{"formula": "AuMn", "sg": "C2/m", "xc": "DFT (PBEsol)", "V/N [A^3/atom]": 16}
{"formula": "NbLa3O7", "sg": "Cmcm", "case": "-2.4% uniaxial strain parallel to [100]", "xc": "r2SCAN meta-GGA", "V/N [A^3/atom]": 15, "experiment": "unstrained NbLa3O7 (Cmcm): volume = 15.01 Å³/atom (diffraction)"}
{"formula": "AlGa2InO6", "sg": "R3", "case": "(0001) biaxial strain, ε∥ = +1.5%, ε⊥ = 0", "xc": "HSE06@PBE", "calculated Eg (direct) [eV]": 3.779}
{"formula": "tripotassium phosphide", "sg": "P6_3/mmc", "xc": "DFT-LDA", "V/N [A^3/atom]": 32}
{"formula": "NiPdSi2", "sg": "P21", "xc": "PET-OMat-S (machine-learned potential)", "GH [GPa]": 22.69, "Hill Young's modulus EH [GPa]": 64.95, "Poisson's ratio νH in the Hill approximation": 0.431, "longitudinal wave speed cL in a polycrystal [km s⁻¹]": 5.151, "isotropic aggregate VS [km s⁻¹]": 1.793, "elastic-constant Debye temperature TD [K]": 258.0}
{"formula": "MnAgRb2F6", "sg": "Fm-3m", "xc": "DFT (PBEsol)", "calculated E_gap [eV]": 0.0}
{"formula": "r-boron nitride", "sg": "R3m", "xc": "GFN1-xTB (tight binding)", "bulk elastic modulus [GPa]": 126, "experiment": "bulk modulus = 33.4 GPa (rhombohedral, energy-dispersive XRD)"}
{"formula": "TiZnCS", "sg": "R3m", "xc": "SevenNet-l3i5 (machine-learned potential)", "GH [GPa]": 16.13, "Hill Young's modulus EH [GPa]": 44.04, "C11 [GPa]": 97.92, "C12 [GPa]": 57.64, "C13 [GPa]": 33.94, "C33 [GPa]": 64.78}
{"formula": "ZrMnFe", "sg": "Cm", "xc": "DFT (PBE)", "V/N [A^3/atom]": 14}
{"formula": "cubic cadmium(II) selenide", "sg": "F-43m", "case": "at a pressure of 4 GPa", "xc": "PBEsol+D3(BJ)", "remark": "without LO-TO splitting", "highest Γ-point phonon frequency [cm-1]": 211, "experiment": "CdSe (zincblende, F-43m) at ambient pressure: zone-centre TO phonon = 169 cm⁻¹ (300 K)"}
{"formula": "AlGa5N5Sb", "sg": "Cm", "xc": "SevenNet-l3i5 (machine-learned potential)", "V/N [A^3/atom]": 15}
{"formula": "AlGaN2", "sg": "P3m1", "case": "+2% (0001) biaxial strain", "xc": "r2SCAN meta-GGA", "ΔE vs. the undeformed cell [meV atom⁻¹]": 11.95, "average in-plane normal stress (+ tensile, − compressive) [GPa]": 8.713}
{"formula": "VTi2WO8", "sg": "Cmm2", "xc": "r2SCAN meta-GGA", "magnetic moment per atom [Bohr magnetons per atom]": 0.2}
{"formula": "YTaO4", "sg": "P-4m2", "xc": "DFT (PBE)", "enthalpy of formation [eV/atom]": -3.0, "experiment": "YTaO4 (M' monoclinic, P2/c): formation enthalpy = -2067 kJ/mol (powder, 298 K, oxide melt solution calorimetry with literature oxide enthalpies)"}
{"formula": "θ-Ni2Si", "sg": "P63/mmc", "xc": "DFT-LDA", "D(E) averaged from about 0.2 eV below to about 0.2 eV above EF [states/eV per atom]": 0.552}
{"formula": "VTa2N3", "sg": "P-6m2", "xc": "rSCAN", "remark": "doubtful", "D(E) averaged from about 0.2 eV below to about 0.2 eV above EF [states/eV per atom]": 0.056}